First-principles data

* Cd5SeTe4 (space group I-4m2): PBEsol theoretical energy gap 0.54 eV [expt.: Cd5SeTe4 (alloy, F-43m): band gap 1.43 eV (photoluminescence)]
* SnGe3Se3Te (space group Pm), (001) in-plane biaxial strain of +2.4%: rev-vdW-DF2 theoretical energy gap 0.59 eV
* TaNiAgAl (space group F-43m): PBEsol volume per atom 14.8 A^3/atom
* LaZnGa2Al4 (space group P4/mmm): PBEsol+D3 theoretical energy gap 0.00 eV
* A15 V3Co, under uniaxial strain of +3% in the [110] direction: HSE06 volume per atom 12.2 A^3/atom
* TaCu3Al (space group Cmcm): EAM (force field) (remark: doubtful: it relaxed to a cell whose proportions differ from the given one's by over 8%; without LO-TO splitting) highest Γ-point phonon frequency 271 1/cm
* In2STe2 (space group Imm2): BLYP volume per atom 38.6 A^3/atom
* SrRh6Sn3As (space group P-6m2): r2SCAN-L theoretical energy gap 0.00 eV
* Ge5Si8C (space group R3m), biaxially strained by -3% in the (0001) plane, cell otherwise fixed: PBEsol electronic DOS in a window of about ±0.4 eV centered on the Fermi energy 0.106 states/eV per atom, E_strained − E_unstrained 24.87 meV atom⁻¹, average of the two in-plane principal stresses (tension taken as positive) -7.109 GPa
* ZrNi3Ge4 (space group Pm): r2SCAN theoretical energy gap 0.00 eV
* Fe10MnCo (space group P-1): r2SCAN (remark: doubtful: the run may have ended in a false, metastable or unconverged electronic or spin state) magnetization M 2.27 μB/atom
* SrAu2GaAl (space group I-4m2): MACE-MPA-0 (machine-learned potential) ΔHf -0.61 eV atom⁻¹